Within PBEsol, SnPtTe4 (space group P2/m) (+1.2% uniaxial strain along [010]) is found to have an average volume per atom of 27.0 Å³ per atom.
barium selenide (BaSe) (space group P63/mmc) (at 0.5 GPa, started as P63/mmc) was studied in r²SCAN, where its average volume per atom equals 36.1 Å³ per atom. As measured, BaSe (Fm-3m) at ambient pressure has a volume of 35.94 Å³/atom (diffraction).
Within rigid-ion Morse (force field), Ba2ZrTiO6 (space group P4/mmm) (at 16 GPa) is found to have an average volume per atom of 12.8 Å³ per atom.
Pt4GeSi (space group C2/m) was studied in PET-OMat-S (machine-learned potential), where its average volume per atom equals 16.4 Å³ per atom.
silicon dioxide (SiO2) (space group P6222) (+1.6% biaxial strain in the (11-20) plane) was studied in PBE, where its average volume per atom equals 14.2 Å³ per atom. Measurements on unstrained SiO2 (P6222) find a volume of 13.23 Å³/atom (diffraction).
Within r²SCAN, elemental silver (Ag) (space group I4/mmm) is found to have an average volume per atom of 17.5 Å³ per atom. When Ag (Fm-3m) is measured, the volume is 17.06 Å³/atom (diffraction).
KBiO2 (space group P4mm) was studied in SevenNet-l3i5 (machine-learned potential) (remark: doubtful: it relaxed to a cell whose proportions differ from the given one's by over 8%), where its average volume per atom equals 19.3 Å³ per atom. Experimentally, KBiO2 (C2/c) has a volume of 18.92 Å³/atom (diffraction).
zinc-blende lead(II) selenide was studied in MACE-MPA-0 (machine-learned potential), where its average volume per atom equals 40.4 Å³ per atom. When PbSe (Fm-3m) is measured, the volume is 28.71 Å³/atom (diffraction).
Within PBEsol, CuPt-ordered InGaSb2 (-0.75% biaxial strain in the (0001) plane) is found to have an average volume per atom of 31.3 Å³ per atom.
Mo4Te3S5 (space group Cm) (-1.5% biaxial strain in the (100) plane) was studied in PET-OMat-S+D3(BJ) (machine-learned potential), where its average volume per atom equals 19.5 Å³ per atom.
Within PBE, trigonal tellurium (space group P3121) is found to have an average volume per atom of 35.0 Å³ per atom. Measurements on Te (P3121) find a volume of 34.00 Å³/atom (diffraction).
Within PBE, LaCrNi2Tl6 (space group Pmmn) is found to have an average volume per atom of 23.2 Å³ per atom.
Ga8Te3Se3S2 (space group P3m1) was studied in MACE-MPA-0+D3(BJ) (machine-learned potential), where its average volume per atom equals 25.9 Å³ per atom.
Within PBE, Mn2CoNi (space group Pmmm) is found to have an average volume per atom of 11.2 Å³ per atom.
Within SevenNet-l3i5 (machine-learned potential), VNbO4 (space group Pmmm) is found to have an average volume per atom of 11.7 Å³ per atom.
Within PBEsol, Zr2HfGeSi2N8 (space group Cm) is found to have an average volume per atom of 11.7 Å³ per atom.